Calculated properties

hybrid DFT (HSE06) run on scheelite-type LuVO4 (I41/a) finished: calculated E_gap = 4.18 eV [experimental value: LuVO4 (I41/amd): band gap = 3.76 eV (optical absorption)]
G0W0@r2SCAN run on tetragonal Cd₂SnSiP₄ (#82), start: r²SCAN finished: lowest direct QP gap from one-shot GW starting from r2SCAN = 1.98 eV, difference between the direct and fundamental band gaps (G0W0 from r2SCAN) = 0.00 eV
DFT (r2SCAN) run on Zr3FeSi3 (C2/m) finished: maximum on-site magnetic moment = 1.88 μ_B, saturation magnetization = 0.00 T, magnitude of the spin polarization at the Fermi level = 0.00 %, magnetic energy difference ΔE = E_other − E_FM (lowest-energy other order) = -40 meV per magnetic atom
r2SCAN+rVV10 run on rhombohedral MgSn₂As₂ (#166), (011̄8) surface finished: work function φ = 4.14 eV
DFT (r2SCAN) run on monoclinic Dy₃Sc₂Se₇ (#12) (remark: 4f moments left out) finished: net magnetic moment μ = 0.00 Bohr magnetons per atom
DFT (r2SCAN) run on tetragonal Ho₅SiS₄ (#87) finished: shear modulus μ = 60 GPa, E = 148 GPa
DFT (r2SCAN) run on rhombohedral Y₂AgS (#166) finished: shear modulus μ = 36 GPa, E = 92 GPa
DFT (r2SCAN) run on monoclinic Ca₃MgGe₂O₈ (#14) finished: crystal density = 3.94 g/cm³, ΔE vs. competing phases = 40 meV/atom, atomisation energy per atom = 5.45 eV per atom
r2SCAN+rVV10 run on monoclinic Hg₂ZnTe₃ (#9) finished: crystal density = 7.26 g/cm³, ΔE vs. competing phases = 5 meV/atom, atomisation energy per atom = 2.04 eV per atom
optB86b-vdW run on orthorhombic AgBiI₄ (#74) finished: net magnetic moment μ = 0.00 Bohr magnetons per atom
r2SCAN+rVV10 run on hexagonal Hf₅AgSn₃ (#193) finished: ΔE_f = -0.40 eV per atom
DFT (r2SCAN) run on ScNiB3 (Cmcm) finished: ΔE_f = -0.60 eV per atom
r2SCAN+U run on monoclinic Ca₂CoMoO₆ (#14) finished: maximum on-site magnetic moment = 2.60 μ_B, saturation magnetization = 0.00 T, magnetic energy difference ΔE = E_other − E_FM (lowest-energy other order) = -11 meV per magnetic atom
hybrid DFT (HSE06) run on raspite (PbWO₄) (#14) finished: calculated lowest direct bandgap = 3.95 eV, calculated band gap including spin-orbit coupling = 3.75 eV [experimental value: optical gap = 3.75 eV (6 K, exciton band from reflectance with Kramers-Kronig analysis)]
DFT (r2SCAN) run on tetragonal La₂MgNi₂ (#127), (211) surface, treated as non-magnetic finished: work function φ = 2.92 eV
DFT (r2SCAN) run on Sc6IrO12 (R-3), (21-31) surface finished: specific surface energy = 1.20 J m⁻²